{"compound": "Al2InGa9N12", "space_group": "P31m, No. 157", "method": "PET-OMat-S+D3(BJ) (machine-learned potential)", "volume [A^3/atom]": 11.6}
{"compound": "IrNiGaBi", "space_group": "Pmn21, No. 31", "method": "DFT (PBEsol)", "volume [A^3/atom]": 17.6}
{"compound": "Co2ZrSi2", "space_group": "Fmmm, No. 69", "method": "DFT (PBEsol)", "volume [A^3/atom]": 13.1}
{"compound": "LaYO3", "space_group": "P3m1", "method": "SevenNet-0 (machine-learned potential)", "volume [A^3/atom]": 15.3}
{"compound": "Hf3W3Bi2", "space_group": "R32", "method": "DFT (PBE)", "volume [A^3/atom]": 19.9}
{"compound": "GaAlSb2", "space_group": "Cm", "method": "DFT (PBE)", "volume [A^3/atom]": 30.1}
{"compound": "GeSb2Se2Te2", "space_group": "R-3m, No. 166", "method": "SevenNet-l3i5 (machine-learned potential)", "volume [A^3/atom]": 27.9}
{"compound": "tetragonal Na3PS4", "space_group": "P-421c", "method": "DFT (PBEsol)", "volume [A^3/atom]": 20.8, "experiment": "volume 21.44 Å³/atom (300 K, diffraction)"}
{"compound": "PbCd5SeS4Te", "space_group": "Cm", "method": "DFT (PBEsol)", "volume [A^3/atom]": 27.7}
{"compound": "GeSi2O6", "space_group": "C2", "method": "SevenNet-0 (machine-learned potential)", "volume [A^3/atom]": 13.7}
{"compound": "Sn3GeTe4", "space_group": "Pm-3m, No. 221", "method": "DFT (PBEsol)", "volume [A^3/atom]": 29.8}
{"compound": "FeNi3B2", "space_group": "Fmm2", "method": "PET-OMat-S (machine-learned potential)", "remark": "not the ground state", "volume [A^3/atom]": 8.8}